Calculated properties

At the HSE06 level, Bi4CsTe6 (space group C2/m, no. 12) shows a formation energy per atom of -0.41 eV per atom.

At the SCAN level, Ba2O18Te3V4 (space group C2/c, no. 15) shows a formation energy per atom of -2.29 eV per atom.

At the BLYP level, B20 RuGe (space group P213) shows a formation energy per atom of -0.08 eV per atom.

According to B3LYP, orthorhombic LuFeO3 (space group Pnma) has a formation energy per atom of -2.81 eV per atom.

According to AM05, B3Cr5 (space group I4/mcm, no. 140) has a formation energy per atom of -0.48 eV per atom. Measurements on B3Cr5 (I4/mcm) find a formation enthalpy of -0.3225 eV/atom (tetragonal, 298 K).

According to r²SCAN0, LuPd3 (space group Pm-3m, no. 221) has a formation energy per atom of -1.08 eV per atom.

According to r²SCAN, corrected for spin-orbit coupling, Bi2Ca (space group Cmcm, no. 63) has a formation energy per atom of -0.61 eV per atom.

According to vdW-DF2, weissbergite (TlSbS2) (space group P-1) (remark: it relaxed far from the starting structure) has a formation energy per atom of -0.45 eV per atom.

According to vdW-DF3-opt2, Heusler GeMnRh2 has a formation energy per atom of -0.41 eV per atom.

At the rVV10 level, Re2O7 (space group P212121) shows a formation energy per atom of -1.69 eV per atom. Experiment gives it a formation enthalpy of -1240.1 kJ/mol (298 K).

At the PBE level, B20 ReSi shows a formation energy per atom of -0.28 eV per atom. Measurements on it find a formation enthalpy of -10.2 kcal/mol (cubic).

According to LAK, CdP4 (space group P21/c) has a formation energy per atom of -0.18 eV per atom.

At the LAK level, BiO12Pb3V3 (space group Cc, no. 9) shows a formation energy per atom of -2.19 eV per atom.

At the PBE0 level, hedenbergite (CaFeO6Si2) shows a formation energy per atom of -2.77 eV per atom. When it is measured, the formation enthalpy is -2843.4 kJ/mol (hedenbergite, 298 K).

At the r2SCAN level, As2GeMn (space group I-42d, no. 122) shows a formation energy per atom of -0.19 eV per atom.

According to PBE, O5Sb2 (space group C2/c, no. 15) has a formation energy per atom of -1.18 eV per atom. In the lab, it shows a formation enthalpy of -232 kcal/mol (298 K).

According to PBEsol, cubic BaO3Sn (space group Pm-3m, no. 221) has a formation energy per atom of -2.30 eV per atom.

According to HSE06, HfPtSn (space group F-43m, no. 216) has a formation energy per atom of -1.16 eV per atom.

According to vdW-DF3-opt2, beta-NiS has a formation energy per atom of -0.45 eV per atom. Measurements on NiS (R3m) find a formation enthalpy of -84.9 kJ/mol, or -0.44 eV/atom (millerite, 298 K).

According to vdW-DF-cx, α-Bi2O3 has a formation energy per atom of -1.29 eV per atom. Measurements on it find a formation enthalpy of -573.9 kJ/mol.

At the revPBE+D3 level, BaMnO3 (space group P63mc) shows a formation energy per atom of -2.32 eV per atom.

At the r2SCAN level, monazite-type LaO4V shows a formation energy per atom of -3.28 eV per atom.

According to HSE06+D3, BiO9SmW2 (space group Pnma, no. 62) has a formation energy per atom of -2.30 eV per atom.

At the r²SCAN+rVV10, corrected for spin-orbit coupling level, AlC3Ta4 (space group P6_3/mmc, no. 194) shows a formation energy per atom of -0.60 eV per atom.

At the PBEsol level, B2 IrAl (space group Pm-3m) shows a formation energy per atom of -0.93 eV per atom. When it is measured, the formation enthalpy is -185.5 kJ/mol (powder, direct synthesis calorimetry).

At the r²SCANh level, ClMoNa3O4 (space group P4/nmm, no. 129) shows a formation energy per atom of -2.19 eV per atom.

At the MACE-MPA-0 (a learned potential that was trained on PBE), at its own relaxed structure and not DFT's level, anglesite (O4PbS) (space group Pnma, no. 62) shows a formation energy per atom of -1.39 eV per atom. Experiment gives it a formation enthalpy of -918.4 kJ/mol, or -1.586 eV/atom (BaSO4 type, 298 K).

According to rev-vdW-DF2, cubic O3Sb2 has a formation energy per atom of -1.38 eV per atom. In experiments on it, the formation enthalpy is -708.8 kJ/mol, or -1.469 eV/atom (cubic, 298 K).

According to r²SCAN+rVV10, BIn2O12P3 (space group P6_3/m, no. 176) has a formation energy per atom of -2.35 eV per atom.

At the r2SCAN level, Cu2SnS3 (space group Cc) shows a formation energy per atom of -0.42 eV per atom. Measurements on it find a formation enthalpy of -263.8 kJ/mol, or -0.4557 eV/atom (powder, measured enthalpy of 2CuS + SnS reaction).

According to PBE0, AlO8Te2V (space group P2_1/c, no. 14) has a formation energy per atom of -1.85 eV per atom.

At the PET-OMATPES (a learned potential that was trained on r²SCAN), at its own relaxed structure and not DFT's level, rock-salt NY (space group Fm-3m, no. 225) shows a formation energy per atom of -1.98 eV per atom. As measured, NY (Fm-3m) has a formation enthalpy of -71.5 kcal/mol (fcc, 298 K).